First-principles data

1. Sr3As4 (space group Fdd2): r2SCAN hole mass (harmonic mean over directions) 1.067 m_e
2. Fe2CoPt2Ir3 (space group Pmm2): PBEsol volume 13 Å³/atom
3. RuFe (space group Cmmm): r2SCAN net magnetic moment 2.0 μB/atom
4. FeB-type titanium monosilicide (space group Pnma): PBE lattice constant a 6.532 Å, lattice constant b 3.647 Å, lattice constant c 5.007 Å, density 4.229 g/cm³, mean distance to the nearest neighbour 2.487 Å, shortest distance from Si to its first shell of neighbours 2.406 Å; vs expt.: a = 6.55, b = 3.64, c = 4.99 Å (published cell of synthetic TiSi, on the paper's own axes), density 4.34 g/cm³ (orthorhombic, printed as specific gravity)
5. MgZnO2 (space group C2/m): PBEsol volume 10 Å³/atom
6. 1T-platinum ditelluride: rev-vdW-DF2 volume 26 Å³/atom; vs expt.: volume 24.43 Å³/atom (diffraction)
7. Sn5Ge5Si2 (space group Cm), +5.4% shear strain between [100] and [010]: GFN1-xTB (tight binding) energy relative to the unstrained cell 6.601 meV/atom, shear stress 1.462 GPa
8. CaZrFe4 (space group F-43m): PBE density of states within about 0.2 eV of the Fermi level 0.758 states/eV per atom, spin polarisation near the Fermi level 15.90 %, largest spin moment on one atom 1.700 μB
9. Sn7C3Ge4 (space group R3m): PBE density 5.770 g/cm³, mean distance to the nearest neighbour 2.409 Å, lattice constant a 4.041 Å, lattice constant c 70.67 Å, mean distance from the Sn site to its first shell of neighbours 2.498 Å
10. caesium antimony chloride (space group P-3m1), on the lattice of Cs3Sb2Br9: PBE mean distance to the nearest neighbour 2.917 Å, mean distance from the Cl site to its first shell of neighbours 2.710 Å
11. beta-anhydrous magnesium chloride: LDA shear modulus (Hill average) 15.34 GPa, Young's modulus (Hill average) 38.79 GPa, elastic constant C11 77.37 GPa, elastic constant C12 20.14 GPa, elastic constant C13 11.41 GPa
12. 8H-carborundum, +1.5% biaxial strain in the (0001) plane: PBE+D2 calculated smallest direct gap 2.871 eV; vs expt.: unstrained SiC (cubic, F-43m): smallest direct gap 6.0 eV (300 K)
13. CuAgCl2 (space group P-4m2), at 3 GPa: PBEsol (remark: without LO-TO splitting) highest zone-center phonon frequency 267 cm-1
14. hcp Mg (space group P63/mmc), started as hcp: LDA (remark: doubtful) mean Fermi velocity 9.386 10⁵ m/s
15. Ag2Ni3SbO8 (space group R-3m), at 12 GPa: TPSS net magnetic moment 0.2 μB/atom
16. rutile GeO2 (space group P42/mnm): r2SCAN+D3(BJ) (remark: doubtful: it includes the strain energy of another functional's geometry) formation energy -1.9 eV/atom; vs expt.: formation enthalpy -580.1 kJ/mol (298.15 K)
17. Mo2Ni (space group P-3m1): PBEsol (remark: doubtful: the cell is unstable against strain in DFT) elastic constant C11 235.0 GPa, elastic constant C12 385.9 GPa, elastic constant C13 144.5 GPa, elastic constant C33 424.8 GPa, elastic constant C44 -64.43 GPa
18. BaCoHfO4 (space group I4mm): PBEsol net magnetic moment 0.2 μB/atom
19. hcp Cd (space group P63/mmc): MACE-MPA-0 (machine-learned potential) volume 23 Å³/atom; vs expt.: volume 21.59 Å³/atom (diffraction)
20. SnMoS4 (space group Imma): RPBE density of states within about 0.4 eV of the Fermi level 0.496 states/eV per atom
21. CoCdB2 (space group Amm2): PBE volume 11 Å³/atom
22. FeTaO4 (space group Cmm2): LDA+U (remark: not the ground state) largest spin moment on one atom 4.146 μB; vs expt.: FeTaO4 (P42/mnm): ordered moment 2.96 μB (for Fe, 77 K)
23. Zn2Si2S3Te3 (space group C2/m), +4.5% shear strain between [001] and [010]: PET-OMAD-S (machine-learned potential) energy relative to the unstrained cell 2.495 meV/atom, shear stress 0.800 GPa
24. K2MnPI (space group Ima2): PBE (remark: not the ground state) lattice constant a 6.696 Å, lattice constant b 7.611 Å, lattice constant c 13.53 Å, density 2.803 g/cm³, mean distance to the nearest neighbour 2.917 Å, shortest distance from P to its first shell of neighbours 2.365 Å